Formula & Space group & Case & Method & Remark & Result & experimental value \\
\hline
NbBSe & R$\bar{3}$m, No. 166 & +0.75% strain applied along the [1$\bar{1}$00] axis & HISS+SOC & - & calculated band gap 0.0 eV & - \\
Al$_2$GaCuLa & Imm2, No. 44 & keeping the LaPdGaAl$_2$ lattice & PBEsol & - & calculated band gap 0.0 eV & - \\
hexagonal ZnSe & - & - & DSH & - & calculated band gap 2.9 eV & band gap = 2.8 eV (wurtzite) \\
ZrAu$_3$NaSe$_4$ & P$\bar{4}$3m, No. 215 & - & HSE06 & - & calculated band gap 0.9 eV & - \\
AuCo$_3$FeTi & R3m, No. 160 & - & PBEsol & doubtful & total magnetic moment per atom 0.9 Bohr magnetons per atom & - \\
Al$_5$ScN$_6$ & P3m1, No. 156 & - & r2SCAN & - & a 3.163 angstrom; unit cell dimension c 15.27 angstrom; theoretical density 3.310 g/cc; mean NN distance 1.907 angstrom & - \\
Hg$_7$Se$_6$Te & R3m, No. 160 & - & PBEsol & - & heat of formation -0.2 eV atom⁻¹ & - \\
Zr2CrN & R-3m & - & SevenNet-0 (machine-learned potential) & - & Hill-averaged shear modulus G$_H$ 33.76 GPa; VRH Young's modulus 91.32 GPa; single-crystal elastic constant C11 191.4 GPa; single-crystal elastic constant C12 80.56 GPa; single-crystal elastic constant C13 67.43 GPa; single-crystal elastic constant C33 134.1 GPa & - \\
ZrRu$_2$Ge & P4/mmm, No. 123 & - & HSEsol & - & cell volume per atom 15 A^3/atom & - \\
CaIrGaAl & R3m & - & OFR2 & - & D(E) averaged from about 0.2 eV below to about 0.2 eV above E$_F$ 0.380 states/eV per atom; mean Fermi velocity ⟨v$_F$⟩ 5.632 10⁵ m/s & - \\
Pt & Fm-3m & - & AM05 & - & cell volume per atom 15 A^3/atom & volume = 15.09 Å³/atom (diffraction) \\
Lu$_2$MgSiO$_6$ & R$\bar{3}$, No. 148 & - & PBEsol & without LO-TO splitting & highest optical phonon frequency at Γ 758 cm⁻¹ & - \\
Sc2TiRh3 & Cmmm & - & r2SCAN & - & theoretical density 7.734 g/cc; mean NN distance 2.696 angstrom; a 4.528 angstrom; lattice parameter b 13.55 angstrom; unit cell dimension c 3.125 angstrom; first-shell ⟨d⟩ at the Rh site 2.885 angstrom & - \\
Mg4HgS2Se3 & R3m & - & HSE06 & - & cell volume per atom 25 A^3/atom & - \\
YSbO$_4$ & P2$_1$/c, No. 14 & - & r²SCAN+D3(BJ) & - & directionally averaged hole effective mass (harmonic mean) 2.642 m₀ & - \\
ZrLi$_2$O$_3$ & Cmmm, No. 65 & - & PBEsol & - & heat of formation -2.8 eV atom⁻¹ & ZrLi2O3 (C2/c): formation enthalpy = -1760.2 kJ/mol (298.15 K) \\